Ca3GeO (Pnma): theory against experiment

Volume
- calculated, HSE06: 21.04 Å³/atom
- calculated, r2SCAN+rVV10: 20.65 Å³/atom
- calculated, r2SCAN: 20.87 Å³/atom
- calculated, PBE: 21.31 Å³/atom
- lab: 21.12 Å³/atom (diffraction)